Calculated properties

Crystal & Symmetry & Case & Functional & Volume [Å³ per atom] & observed \\
\hline
scandium oxyfluoride & No. 62 & - & DFT-LDA & 10.5 & ScOF (P21/c): volume = 11.46 Å³/atom (diffraction) \\
Ti2WC2 & R3m & - & r²SCAN & 11.6 & - \\
Li2TaBiO6 & No. 146 & - & rev-vdW-DF2 & 11.2 & - \\
zircon-type lutetium phosphate & - & uniaxial strain ε = +3% along [001] & GGA-PBEsol & 11.5 & unstrained LuPO4 (I41/amd): volume = 11.40 Å³/atom (diffraction) \\
WPtAg & No. 129 & - & HSE & 16.0 & - \\
HfPtNiZn & No. 216 & biaxially strained by +1% in the (111) plane & r²SCAN & 15.2 & - \\
Fe6Al3VSi2 & No. 65 & uniaxial strain ε = +0.8% along [001] & HISS & 10.7 & - \\
Ruddlesden-Popper barium orthostannate & - & - & HSE & 16.3 & volume = 16.17 Å³/atom (diffraction) \\